Q: What does GW (G0W0@LDA) give for tin oxide (SnO₂) [P4₂/nmc, No. 137]?
A: The theoretical smallest direct gap is 1.649 eV.
Experimentally, SnO2 (rutile, P42/mnm) has a band gap of 3.5 eV.

Q: What does PET-OMAD-S (machine-learned potential) give for GaInBN₃ [P3m1, No. 156]?
A: The formation energy from the elements is -0.15 eV atom⁻¹.

Task: estimate the HSE06@PBE result for a sheet of In₆TeS₅ (+1.5% uniaxial strain along the shortest lattice vector, other dimensions fixed).
Answer: theoretical smallest direct gap 2.650 eV

Task: estimate the DFT-PBEsol result for a sheet of niobium sulfide (NbS₂) (uniaxial strain of +1.5% in the sheet plane, transverse to the shortest primitive vector).
Answer: theoretical bandgap energy 0.00 eV

Q: What does PET-MAD-S 1.6 (machine-learned potential) give for A-type Sc₂O₃?
A: The average volume per atom is 11.0 Å3/atom.
Experiment gives Sc2O3 (Ia-3) a volume of 11.80 Å³/atom (diffraction).

Q: What does DFT-PBEsol give for Ca₅As₃H [P6₃/mcm, No. 193] (+2% isotropic strain within the (0001) plane)?
A: The harmonic average of the effective mass of holes over crystal directions is 0.192 m0, the elastic strain energy is 7.518 meV/atom and the average in-plane stress (tensile positive) is 2.703 GPa.

Task: estimate the PET-OMAD-S (machine-learned potential) result for Mo₂Si₅C₇ [R3m, No. 160].
Answer: C44 66.88 GPa, Voigt-Reuss-Hill Poisson ratio ν_VRH 0.296, longitudinal wave velocity of the polycrystalline aggregate 8.857 km/s, vt (polycrystal) 4.768 km/s and Debye temperature (elastic) 713.5 K

Q: What does DFT-PBE give for a sheet of GeZrBi₂Br₂ (at the lattice parameters of HfZrBi₂Br₂)?
A: The avg. NN distance rNN is 2.822 Å, the z_max − z_min of the atomic positions is 4.122 Å and the Ge-site bond length averaged over the 8 nearest neighbours is 3.035 Å.